At the PBEsol level, cuprous chromite (CuCrO2) (space group Cmcm, #63) (at 6 GPa) shows a mean atomic volume of 10 Å³ per atom. In the lab, CuCrO2 (R-3m) at ambient pressure shows a volume of 10.91 Å³/atom (diffraction).
According to RPA@r2SCAN, Hf3Al5B (space group R32, #155) has a formation energy of -0.2 eV/atom.
At the LDA level, ScAl3N4 (space group P3m1, #156) (-1% biaxial strain in the (0001) plane) shows a calculated Eg^dir of 2.925 eV.
According to rev-vdW-DF2, 3R-TaS2 (space group R3m) has an electronic density of states near the Fermi level (within about 0.2 eV) of 0.771 states/eV per atom and an average electron speed at the Fermi level of 2.643 10⁵ m/s.
At the PET-OMat-S (machine-learned potential) level, HfZr2NbN4 (space group P3m1, #156) shows a formation energy of -1.6 eV/atom.
At the BEEF-vdW level, SnGe5Se5Te (space group P3m1) shows a mean atomic volume of 27 Å³ per atom.
At the PBEsol level, Au3Zn (space group P4/mmm) shows an electron-phonon resistivity at 300 K of 6 micro-ohm cm.
According to r2SCAN, Nb2V2C3 (space group R3m, #160) has an electronic density of states near the Fermi level (within about 0.2 eV) of 0.551 states/eV per atom.
According to PBEsol, CsVS2 (space group C2/c, #15) has a mean atomic volume of 29 Å³ per atom.
At the r2SCAN+SOC level, HfZn2Ga (space group F222, #22) shows a mean atomic volume of 17 Å³ per atom.
At the PBEsol level, In2Al5As6Sb (space group R3m) (-0.75% biaxial strain in the (0001) plane) shows a ΔE vs. the undeformed cell of 0.995 meV per atom and an average of the two in-plane principal stresses (tension taken as positive) of -0.857 GPa.
According to LDA, titanium monoboride (TiB) (space group Pnma, #62) has a mean atomic volume of 10 Å³ per atom. Experiment gives it a volume of 10.67 Å³/atom (diffraction).
According to AM05, CdLuAsS (space group R3m, #160) has a softest optical mode frequency at q = 0 (negative if unstable) of 31.46 cm⁻¹.
According to PBEsol, LaNiGe (space group P-6m2, #187) has a formation energy of -0.7 eV/atom.
At the PBEsol level, Cs2AgAs (space group Cmcm, #63) (+3% biaxial strain in the (001) plane) shows a mean atomic volume of 36 Å³ per atom.
According to PBEsol on HSE06 bands + spin-orbit coupling, AlBN2 (space group R3m, #160) (at 6 GPa) has a μn (directional avg., T = 300 K) of 302.4 cm² V⁻¹ s⁻¹, a basal-plane electron mobility at 300 K of 249.3 cm² V⁻¹ s⁻¹, a c-axis component of the electron mobility tensor at 300 K of 408.6 cm² V⁻¹ s⁻¹, a directionally averaged hole mobility at 300 K of 44.52 cm² V⁻¹ s⁻¹, a μh,ab (300 K) of 60.52 cm² V⁻¹ s⁻¹ and a c-axis hole mobility at 300 K of 12.53 cm² V⁻¹ s⁻¹.
According to PET-OMat-S (machine-learned potential), AlZn3 (space group R-3m, #166) (+1.5% biaxial strain in the (0001) plane) (remark: without LO-TO splitting) has an ω_max(Γ) of 259 cm⁻¹.
At the r2SCAN+rVV10 level, Zr3Se4Te2 (space group P3m1) shows a calculated band gap of 0.0 eV.
According to M05-2X, Tl2TiBr6 (space group C2/m, #12) (on the lattice of Tl2ZrBr6) has a calculated band gap of 5.4 eV.
At the r2SCAN level, Ba2CaMgN8 (space group C2, #5) (remark: doubtful: the cell and its end members may not have kept one structure) shows a ΔH_mix relative to BaCaN4 (C2) and BaMgN4 (C2) of 31.86 meV per atom.
At the PBEsol level, Cu2CdSnSe3Te (space group Cm, #8) (-1.5% biaxial strain in the (010) plane, other dimensions held) shows a softest optical mode frequency at q = 0 (negative if unstable) of 38.87 cm⁻¹.
According to r2SCAN, SrAg6F8 (space group R-3, #148) (remark: doubtful: it relaxed to a cell whose proportions differ from the given one's by over 8%) has an electron effective mass m* of 0.61 m_e.
According to HSE06, ScZrRhCu (space group F-43m, #216) (+2.25% biaxial strain in the (001) plane) (remark: without LO-TO splitting) has an ω_max(Γ) of 247 cm⁻¹.
According to LDA, AgInSnTe4 (space group I-4, #82) has a mean atomic volume of 32 Å³ per atom.